Compound  Space group  System  Functional  Remark  Result  lab value
yttrium orthoniobate  P2/c  -  PBE  -  theoretical E_g^dir 3.735 eV  YNbO4 (monoclinic fergusonite, C2/c): band gap = 4.56 eV (powder, 300 K, diffuse reflectance)
YCl  R-3m  sheet, 1 layer  r2SCAN+rVV10  -  cleaving energy 0.2 J m-2  -
Sn4CuAu3  C2/m  -  PBE  -  volume 23 Å³ per atom  -
Zn4CdSe5  Cm  -  PBE0@PBE  -  theoretical band gap 2.6 eV  Cd0.2Zn0.8Se (alloy, zincblende, F-43m): band gap = 2.37 eV (film, 300 K, spectroscopic ellipsometry)
Pb2TeS  P4/mmm  -  LDA  doubtful: it includes the strain energy of another functional's geometry  mixing energy relative to PbS and PbTe in the Fm-3m structure 89.49 meV/atom  -
Al2GaAs3  P3m1  neutral point defect As(Al) (site 2 of 2), supercell of 24 atoms  r2SCAN  -  mean outward relaxation of the nearest neighbours around the defect 0.138 Å; maximum displacement of a host atom from its unrelaxed position 0.182 Å  -
Zn2CdMgO4  R3m  -  PBE+D3  -  ΔH_f -1.6 eV/atom  -
Sn3ZnO4  Pmm2  sheet, 1 layer  HSE06@PBE  doubtful  CBM depth below vacuum 2.1 eV  -